compound & symmetry & system & method & remark & result & experimental value \\
\hline
Pd2Si & P-62m & - & PBEsol & - & volume 14 Å³/atom & volume 13.94 Å³/atom (diffraction) \\
MoSTe & P63mc & P_S, 1 in 8 & r²SCAN+D3(BJ) & - & cell length a 3.364 Å; lattice parameter c 12.87 Å; average of the 3 shortest interatomic distances from the doping site 2.407 Å; ΔV_atom/V_atom -0.660 % & - \\
LuLaO2 & R-3m & - & PBEsol & - & formation energy per atom -3.0 eV/atom & - \\
Cd3Zn3S2Se4 & P3m1 & neutral Cd_Zn (next to 3 S and 1 Se), 48-atom cell, from the pure elements & vdW-DF-cx & doubtful: it includes the strain energy of another functional's geometry & energy of formation 0.0 eV & - \\
NaTePO5 & P-1 & F_O (site 5 of 5), 1 in 20 & SevenNet-0 (machine-learned potential) & - & substitutional energy -0.6 eV & - \\
CrPdAu2 & P4/mmm & neutral Pd_Cr, 32-atom cell & r2SCAN & - & average outward relaxation of the first-neighbor shell around the defect 0.009 Å; max. displacement of host atoms 0.024 Å & - \\
BaSrGe4Sb4 & P2/m & - & r2SCAN & - & G_VRH 22.04 GPa; Hill Young's modulus E_H 55.60 GPa; ΔH_mix relative to SrGe2Sb2 (R-3m) and BaGe2Sb2 (R-3m) 0.670 meV/atom; Poisson's ratio ν_H in the Hill approximation 0.261; longitudinal acoustic velocity (polycrystalline average) 3.482 km/s; polycrystalline transverse sound velocity 1.979 km/s & - \\
ZrTaNbN & P4/nmm & - & SG4 & doubtful: it includes the strain energy of another functional's geometry & ΔH_mix relative to ZrNb2N (P4/nmm) and ZrTa2N (P4/nmm) -2.424 meV/atom & - \\